Computed values

LAK predicts that Ag2HgSnS3Se (Cm) has a volume of 27.1 Å³/atom.
HSEsol predicts that NbTi2AlB (P4/mmm) has a volume of 15.2 Å³/atom.
r2SCAN+D3(BJ)-ATM+SOC predicts that Cu2ZnGeTe4 (I-4) has a volume of 26.8 Å³/atom.
AM05 gives K2NiF4-type Rb2MgF4 (I4/mmm) (+2% uniaxial strain along [100]) a volume of 16.7 Å³/atom.
r2SCAN+rVV10 gives Zn4PbGeO8 (F-43m) a volume of 11.2 Å³/atom.
HISS predicts that TlSnI3 (R-3) has a volume of 47.9 Å³/atom.
PET-MAD-S 1.6 (machine-learned potential) predicts that Ca3Li2Al (P4/mmm) has a volume of 29.5 Å³/atom.
MACE-MPA-0 (machine-learned potential) predicts that SrCu3S3O (Pm) has a volume of 19.8 Å³/atom.
r2SCAN gives Hf3ZrV2N6 (P-6m2) a volume of 10.7 Å³/atom.
WC gives MgAl2GeN4 (I-42m) a volume of 11.2 Å³/atom.
r2SCAN gives TaW2VP4 (C2) a volume of 14.5 Å³/atom.
PBEsol predicts that Nb2Cr3Mo (R-3m) (-0.5% biaxial strain in the (0001) plane) has a volume of 14.3 Å³/atom.
BLYP gives Y2Ni4Si2AsP (Amm2) a volume of 15.9 Å³/atom.
r2SCAN+rVV10 predicts that Ni4TeS3 (Pm) (-0.75% uniaxial strain along [100]) has a volume of 17.0 Å³/atom.
HSE06 gives Gd2Si2O7 (C2/m) a volume of 13.5 Å³/atom. Experimentally, Gd2Si2O7 (P-1) has a volume of 12.29 Å³/atom (diffraction).
HISS predicts that WSiO4 (I4_1md) has a volume of 9.3 Å³/atom.